Simulation summary

vdW-DF-cx run on β-MnS finished: unit-cell edge length a = 5.408 Å [experimental value: a = 5.6 Å (sphalerite, 298 K)]
DFT-PBE run on CeRu₂Si₂ (space group I4/mmm, No. 139) finished: formation energy from the elements = -0.86 eV atom⁻¹
optB88-vdW run on CrBr₃ (space group R3̄, No. 148) finished: cell volume per atom = 26.7 Å^3/atom [experimental value: volume 25.74 Å³/atom (diffraction)]
PET-OMat, Reuss's bound at 300 K, on a structure that the potential relaxed and DFT didn't run on V2AlC MAX phase (space group P63/mmc) finished: K0 = 154 GPa [experimental value: bulk modulus 201 GPa (powder, synchrotron X-ray diffraction in diamond-anvil cell)]
RPBE run on zinc-blende GaSb (space group F-43m) finished: C33 = 67.0 GPa, C44 = 35.0 GPa, C66 = 35.0 GPa [experimental value: C44 43.3 GPa (single crystal, 298 K, adiabatic)]
DD-r2SCANH with spin-orbit coupling run on defect chalcopyrite ZnGa₂Se₄, based on the r2SCAN crystal structure finished: calculated electronic band gap = 2.73 eV [experimental value: band gap 2.2 eV (defect chalcopyrite, 298 K, approximate)]
DFT-r2SCAN run on pyrite-type PtAs₂ finished: P-wave velocity = 5.21 km/s, transverse sound velocity vt = 3.08 km/s, Debye temp. = 384 K [experimental value: Debye temperature 325 K (approximate)]
PBE0 run on PrScO3 (space group Pnma) (remark: 4f levels left out) finished: calculated Eg (direct) = 6.86 eV [experimental value: band gap 4.74 eV]
optB88-vdW run on cubic Hf3N4 (space group I-43d) finished: formation energy from the elements = -1.79 eV atom⁻¹
rVV10 run on NaMnF3 (space group Pnma) finished: unit-cell edge length a = 5.777 Å, lattice parameter b = 8.008 Å, lattice parameter c = 5.533 Å [experimental value: a = 5.747, b = 8.004, c = 5.548 Å (diffraction, on the paper's own axes)]
r2SCAN+D4 run on Ti₂AlN (space group P6₃/mmc, No. 194) finished: cell volume per atom = 13.0 Å^3/atom
revTPSS run on HgCdSBr (space group Cmmm) finished: formation energy from the elements = -0.24 eV atom⁻¹